Simulation summary

According to TPSS, hexagonal diamond Si (P63/mmc) has a calculated VBM–CBM gap of 0.50 eV. Experiment gives it a band gap of 1.2 eV (4-layer polytype, optical transmission).
According to HSE06, CaScAu2Ga2 (P-3m1) (on the lattice of SrScAu2Ga2) has a calculated VBM–CBM gap of 0.00 eV.
At the r2SCAN level, CdCu$_{3}$O$_{6}$Zn$_{2}$ (P3m1, #156) shows a calculated VBM–CBM gap of 0.00 eV.
At the r²SCAN+rVV10 level, Cd3Hg3Se2Te4 (Cm) (+1.2% uniaxial strain along [010]) shows a calculated VBM–CBM gap of 0.26 eV.
According to HSE06, Cr$_{2}$Mn (Cmcm, #63) (-1.6% biaxial strain in the (010) plane) has a calculated VBM–CBM gap of 0.00 eV.
At the HSE06 level, MoSi$_{2}$V$_{3}$ (Fmm2, #42) (on the lattice of Ta3MoSi2) shows a calculated VBM–CBM gap of 0.00 eV.
According to HISS, Al$_{5}$Bi$_{3}$InP$_{3}$ (P3m1, #156) has a calculated VBM–CBM gap of 0.00 eV.
At the AM05 level, ScGaAl2N4 (R3m) (+2.25% biaxial strain in the (0001) plane, other dimensions held) shows a calculated VBM–CBM gap of 2.52 eV.
According to HSE06, Ir$_{2}$Sc$_{3}$Zn (P4/mmm, #123) has a calculated VBM–CBM gap of 0.00 eV.
According to HSEsol, Ge$_{2}$PbSi (C2/m, #12) has a calculated VBM–CBM gap of 0.00 eV.
According to HISS, Cs2ThBr2Cl3I (Fmm2) has a calculated VBM–CBM gap of 5.12 eV.
At the HSE06 level, MgO$_{6}$SnY$_{2}$ (R$\bar{3}$, #148) shows a calculated VBM–CBM gap of 5.80 eV.